DFT results

## delta-tungsten monocarbide
r2SCAN meta-GGA results
volume: 10 Å³/atom
expt.: volume = 10.38 Å³/atom (diffraction)

## KI (Fm-3m)
revPBE results
TO phonon at Γ: 72.4 cm⁻¹
expt.: zone-centre TO phonon = 101 cm⁻¹ (table mostly at 300 K)

## K2Au2SnS4 (P-1)
r²SCAN0 results
lattice constant a: 7.390 Å
lattice constant b: 8.245 Å
lattice constant c: 9.220 Å
cell angle α: 71.95 degrees
cell angle β: 82.11 degrees
cell angle γ: 68.28 degrees

## triclinic ruthenium tetraphosphide
vdW-DF-cx results
volume: 15 Å³/atom
expt.: volume = 15.44 Å³/atom (diffraction)

## Ba(N3)2 (P21/m)
PBE0 results
electronic permittivity: 2.83

## CuAs2O4 (P42/mbc)
rev-vdW-DF2 results
lattice constant a: 8.693 Å
lattice constant c: 5.601 Å
expt.: a = 8.592, c = 5.573 Å (trippkeite)

## Li2MoO4 (dilithium molybdate) (R-3)
r²SCAN+D3 results
longitudinal speed of sound: 4.81 km/s
transverse speed of sound: 2.38 km/s
Debye temperature: 333 K

## corundum-type Ti2O3 (R-3c)
r²SCAN0 results
remark: in its own antiferromagnetic order
net moment: 0.0 μB/atom

## perite (BiPbO2Cl)
vdW-DF3-opt2 results
theoretical least direct gap: 2.06 eV
expt.: optical gap = 2.45 eV (at an unstated temperature, by diffuse reflectance, on a powder)

## AuAgTe4 (P2/c)
revPBE results
elastic constant C33: 55.5 GPa
elastic constant C44: 11.1 GPa
elastic constant C66: 14.9 GPa

## cubic potassium tantalum oxide, r²SCAN-relaxed geometry
r²SCAN with independent particles and HSE06's gap, where absorption reaches 1 per μm results
remark: by direct transitions alone, 0.66 eV above the indirect gap
theoretical optical gap: 4.24 eV
expt.: band gap = 3.5 eV (powder, diffuse reflectance)

## inverse Heusler GaCoFe2
rev-vdW-DF2 results
energy of formation: -0.1 eV/atom